DFT results

sodium lithium aluminum sulfide NaLiAl2S4 [P3m1], 1 + 1 superlattice; SevenNet-l3i5 (machine-learned potential); E_form -1.1 eV per atom
intermetallic TiNbCu2Al4 [P-4m2]; LAK (remark: doubtful: it includes the strain energy of another functional's geometry); E_form -0.2 eV per atom
Sn2S2SeTe [Pm]; LAK (remark: doubtful: it includes the strain energy of another functional's geometry); E_form -0.3 eV per atom
intermetallic Ta4MoWCo2 [P4/mmm], 1 + 1 superlattice; PBE; E_form -0.1 eV per atom
intermetallic AuCuSn [I4/mmm]; LAK (remark: doubtful: it includes the strain energy of another functional's geometry); E_form 0.0 eV per atom
AgCuIn2Se4 [I-4]; PBE; E_form -0.4 eV per atom
ZrSnSe4 [C2/m]; r2SCAN+D3(BJ); E_form -0.9 eV per atom
Pb3CdSe2S2 [R-3m], 4 + 4 superlattice; PBE; E_form -0.6 eV per atom
zirconium tantalum niobium nitride Zr2TaNbN4 [Cm], 1 + 1 superlattice; PBEsol; E_form -1.6 eV per atom
TiWO4 [Cmmm], 1 + 1 superlattice; r2SCAN (remark: doubtful: it includes the strain energy of another functional's geometry); E_form -2.6 eV per atom
HgPbSTe [P3m1]; PBE; E_form -0.2 eV per atom
indium sulfide InS, sheet; MACE-MPA-0 (machine-learned potential) (remark: doubtful: it includes the strain energy of another functional's geometry); E_form -0.5 eV per atom
Na2Sb2S3Te [Cm]; BLYP (remark: doubtful: it includes the strain energy of another functional's geometry); E_form -0.6 eV per atom
tantalum niobium vanadium nitride Ta4NbVN6 [P-6], 1 + 1 superlattice; SevenNet-0 (machine-learned potential); E_form -0.9 eV per atom
HfOSZr [P-6m2], 2 + 2 superlattice; PBE; E_form -1.8 eV per atom
TlGaSeTe, sheet; PBE+D3 (remark: doubtful: it includes the strain energy of another functional's geometry); E_form -0.2 eV per atom
NbS4Se4TaW2 [Pm], 2 + 2 superlattice; rev-vdW-DF2 (remark: doubtful: it includes the strain energy of another functional's geometry); E_form -0.9 eV per atom
sodium niobium oxide NaNbO3 [Amm2]; SevenNet-0+D3(BJ) (machine-learned potential); E_form -2.5 eV per atom; vs experiment: NaNbO3 (orthorhombic perovskite, Pbcm): formation enthalpy = -1299 kJ/mol (powder, 298 K, oxide melt solution calorimetry with thermochemical cycle)
BiNa2S3SbTe [Cm], 3 + 3 superlattice; PET-OMat-S (machine-learned potential); E_form -0.6 eV per atom
tin platinum selenide SnPtSe4 [C2/m]; PBEsol (remark: doubtful: it includes the strain energy of another functional's geometry); E_form -0.4 eV per atom
manganese phosphide MnP [Pnma]; WC (remark: doubtful: it includes the strain energy of another functional's geometry); E_form -0.7 eV per atom; vs experiment: formation enthalpy = -23 kcal/mol (298 K)
niobium chromium aluminum carbide NbCrAlC [P63mc]; PET-OMat-S (machine-learned potential); E_form -0.3 eV per atom
As2Ga3InSb2 [Pm]; PBEsol; E_form -0.2 eV per atom
indium gallium aluminum antimonide In2GaAlSb4 [P-4m2]; PBEsol; E_form -0.1 eV per atom